* L12 LuPd<sub>3</sub>: vdW-DF-cx formation energy from the elements -0.90 eV/atom
* CsCuS<sub>6</sub> [P-1]: MS2 atomic volume 26.7 Å³ per atom; vs observed: volume = 25.24 Å³/atom (diffraction)
* spinel tin(IV) nitride [Fd-3m], geometry optimized with r2SCAN: LC-ωPBE calculated band-gap energy 6.84 eV; vs observed: band gap = 1.6 eV (powder, soft X-ray absorption and emission spectroscopy)
* rubidium chlorate [R3m]: GGA-PBEsol atomic volume 17.6 Å³ per atom; vs observed: volume = 17.51 Å³/atom (diffraction)